Simulation summary

- HfCaO2F2 in R3m: DFT-PBE lattice parameter a 3.711 Å, c-axis length 18.85 Å, mass per unit volume 6.393 g cm⁻³, mean nearest-neighbor separation 2.165 Å, average bond length from Ca to its 8 closest atoms 2.426 Å
- Sn2ZrHfSe8, 2D slab: DFT-PBEsol lattice parameter a 3.706 Å, unit-cell edge length b 6.671 Å, mean nearest-neighbor separation 2.675 Å, thickness t measured between outermost atomic centres 3.189 Å, average bond length from Hf to its 6 closest atoms 2.665 Å, average bond length from Zr to its 6 closest atoms 2.688 Å
- AlCsS2 in C2/c: DFT-PBEsol bulk elastic modulus 17 GPa
- Pb2F2ClBr in P4mm, neutral O interstitial, 24-atom cell, from the pure elements: DFT-PBE (remark: doubtful: it includes the strain energy of another functional's geometry) formation energy 1.21 eV
- MgSn3O4, 2D slab: DFT-PBEsol electron effective mass 0.53 m_0
- MoWTe2Se2, 2D slab: HSE06@PBE ionisation energy 4.98 eV
- chalcopyrite AgInSe2 in I-42d, (110) surface, 4.3 Å film: DFT (LDA) surface energy γ 0.39 J/m2
- Ni2Pd4PtCo in R3m: DFT (r2SCAN) N(E) within ~0.4 eV of EF 1.047 states/eV per atom, spin polarization near EF -46.79 %, maximum local spin moment 2.198 μB
- WTiC in P3m1, (11-20) surface plane, 7.5 Å thick film: DFT-PBEsol electron work function 3.71 eV
- Nb in Im-3m: WC (remark: doubtful) N(E) within ~0.4 eV of EF 1.409 states/eV per atom
- SiC3 in R3m, (11-20) surface plane, 8.5 Å thick film: PBE+D3(BJ) electron work function 4.81 eV
- L21 SnFeRu2, (110) surface plane, 8.7 Å thick film: DFT (r2SCAN) (remark: doubtful) electron work function 4.48 eV
- CuPt-ordered InGaAs2 in R3m, neutral Ga vacancy, 28-atom cell: optB86b-vdW theoretical electronic gap between occupied and empty levels 0.000 eV
- CoFeMo2Cr2B4 in P2/m: SevenNet-l3i5 (machine-learned potential) ΔEf -0.41 eV per atom
- FeCu2GeS4 in Fmm2, Li-on-Fe substitution (Li_Fe), 1 out of 4: rSCAN (remark: doubtful: it includes the strain energy of another functional's geometry) substitutional energy -1.41 eV
- BiSb3Te6, 2D slab: DFT (LDA) electron affinity χ 4.48 eV
- HfTi3Si4 in Pm, Al substituting for Si (site 1 of 4), 25% Al: DFT (r2SCAN) N(E) within ~0.4 eV of EF 0.472 states/eV per atom
- rutile titanium(IV) oxide, (100) surface plane, 4.6 Å thick film: HSEsol ionisation energy 9.17 eV [measured: TiO2 (P42/mnm): ionisation energy 7.36 eV (single crystal, (001) face, photoelectron spectroscopy)]
- W2C (tungsten hemicarbide) in Pbcn, Cl-on-C substitution (Cl_C), 1 out of 8: DFT-PBEsol N(E) within ~0.4 eV of EF 0.490 states/eV per atom
- MoWS2Se2 in P3m1, Br-on-S substitution (Br_S) (next to 3 Mo), 1 out of 8: DFT-PBE (remark: doubtful: it includes the strain energy of another functional's geometry) substitutional energy 1.43 eV
- C54-titanium disilicide, (001) surface plane, 4.3 Å thick film: DFT (r2SCAN) theoretical band-gap energy 0.00 eV [measured: bulk TiSi2 (face-centred orthorhombic, Fddd): band gap 0 eV (a metal, no gap)]
- ordered Cd0.5Hg0.5Te in P3m1: DFT (r2SCAN) theoretical direct gap Eg,dir 0.175 eV
- AlInCdO4 in R3m, neutral In-on-Cd antisite (In_Cd), cell size N_atoms = 28: DFT-PBE average nearest-neighbor outward relaxation at the defect site -0.073 Å, maximum host-atom displacement 0.119 Å
- cubic barium difluoride in Fm-3m, (111) surface plane, 14.5 Å thick film: SevenNet-0 (machine-learned potential) surface energy γ 0.30 J/m2 [measured: surface energy 0.28 J/m² ((111) face, extrapolated to 0 K, cleavage or contact angle)]